Calculated properties

## MgTiO3 (C2/m), P substituting for O (3-fold site), 1 in 18
DFT-PBEsol results
net spin magnetization integrated over the cell: 1 μB
highest spin moment of any atom: 0.327 μB

## antifluorite Rh2As, P_As center, 1 out of 8
DFT (r2SCAN) results
energy of substitution: -0.8 eV

## intermetallic Nb3Cd (Pm-3n, cubic)
MACE-MPA-0 (machine-learned potential) results
shear modulus (VRH average): 50.90 GPa
polycrystalline Young's modulus (Hill): 133.7 GPa
C11: 201.4 GPa
C12: 78.52 GPa
C44: 44.87 GPa
Poisson's ratio (Voigt–Reuss–Hill average): 0.314

## α-Sr2VO4 (I4/mmm, tetragonal)
hybrid DFT (HSE06) results
calculated band gap E_g: 0.0 eV
experiment: Sr2VO4 (I4/mmm): band gap 0.2 eV (film, optical conductivity)

## BiSbSe3 (R3m, rhombohedral)
PET-OMAD-S+D3(BJ) (machine-learned potential) results
enthalpy of formation: -0.3 eV atom⁻¹

## sodium lithium aluminum oxide NaLiAl2O4 (C222_1, orthorhombic)
DFT (r2SCAN) results
longitudinal wave velocity of the polycrystalline aggregate: 7.531 km s⁻¹
S-wave velocity of the polycrystalline material: 4.156 km s⁻¹
θ_D from elastic constants: 610.8 K

## BP (boron phosphide) (I-4m2, tetragonal), Ge_B center, biaxial ε_∥ = +1.5% on (001), doping level 1/16
DFT-PBE results
energy of substitution: 2.8 eV

## double perovskite calcium magnesium tungstate
SCAN results
remark: doubtful: it includes the strain energy of another functional's geometry
enthalpy of formation: -3.0 eV atom⁻¹

## tungsten molybdenum oxide WMoO6 (Pm, monoclinic), 2D sheet, 2 monolayers
rev-vdW-DF2 results
remark: doubtful
E_vac − E_CBM: 7.1 eV

## BaSrSnTiO6 (Pmm2, orthorhombic)
SevenNet-l3i5 (machine-learned potential) results
shear modulus (VRH average): 81.61 GPa
polycrystalline Young's modulus (Hill): 203.2 GPa
ω_max(Γ) of the simulation cell: 729.1 cm⁻¹
Poisson's ratio (Voigt–Reuss–Hill average): 0.245
longitudinal wave velocity of the polycrystalline aggregate: 6.379 km s⁻¹
S-wave velocity of the polycrystalline material: 3.706 km s⁻¹

## intermetallic La2MnGa6, (111)-oriented slab, ~10 Å thick, indexed on the ordered crystal's axes, outermost Ga replaced by Al
DFT-PBEsol results
work function: 4.0 eV

## ScInN2 (P2/m), neutral In vacancy (site 1 of 2), 24-atom cell
hybrid DFT (HSE06) results
calculated largest gap near E_F: 1.645 eV
calculated HOMO-LUMO energy gap ΔE_HL: 0.000 eV
net spin magnetization integrated over the cell: 2.999 μB
highest spin moment of any atom: 0.393 μB

## ZrGe2O6 (C222, orthorhombic)
revPBE results
electron effective mass m*: 1.05 m₀

## SnSe2 (tin diselenide), neutral Sn_Se center in a sheet, with +1.5% equibiaxial in-plane strain applied to a 36-atom cell
DFT-PBEsol results
remark: doubtful
IP: 5.3 eV

## tin platinum sulfide SnPtS4 (Imma, orthorhombic), (1 1 0)-oriented surface, 5.1-Å-thick slab
PBE0@PBE results
calculated direct band gap: 1.689 eV

## Zr3CN2 (P-3m1, trigonal)
DFT-PBEsol results
average DOS within approximately ±0.2 eV of the Fermi level: 0.298 states/eV per atom
shear modulus (VRH average): 173.2 GPa
polycrystalline Young's modulus (Hill): 424.2 GPa
C11: 481.1 GPa
C12: 133.3 GPa
C13: 157.4 GPa

## LiCuClBr (P3m1, trigonal), (11-20)-oriented surface, 7.8-Å-thick slab
DFT-PBEsol results
E_vac − E_CBM: 2.9 eV

## indium gallium aluminum arsenide InGaAlAs3 (Imm2, orthorhombic), (0 1 0)-oriented surface, 8.3-Å-thick slab
HSE06@PBE results
calculated direct band gap: 1.716 eV

## beryllium zinc fluoride Be2ZnF6 (C222, orthorhombic)
DFT-PBE results
remark: doubtful: it includes the strain energy of another functional's geometry
BeF2–ZnF2 mixing energy (P6222 endmembers as reference): -0.690 meV/atom

## palladium platinum sulfide PdPtS2 (Pmm2, orthorhombic), Cu_Pt center (site 2 of 2), 1 out of 8
DFT-PBEsol results
a: 3.466 Å
lattice parameter b: 6.085 Å
cell length c: 6.945 Å
mean dopant-site bond length (CN = 4): 2.274 Å
change in average atomic volume: -0.171 %

## SnS2 (tin disulfide) (Fd-3m, cubic), (0 0 1)-oriented surface, 5.3-Å-thick slab
SevenNet-0 (machine-learned potential) results
surface energy per unit area: 0.3 J/m2

## BiSb3S3Te3, 2D sheet
LAK results
remark: doubtful
E_vac − E_CBM: 4.4 eV

## MgGeN2 (P3m1), (11-20) surface, 6.5 Å film
r2SCAN+D3(BJ) results
E_vac − E_CBM: 3.7 eV

## In2AlN3 (P3m1), neutral In-on-Al antisite (site 1 of 2), 36-atom cell, from the pure elements
SevenNet-l3i5+D3(BJ) (machine-learned potential) results
energy of formation: 2.1 eV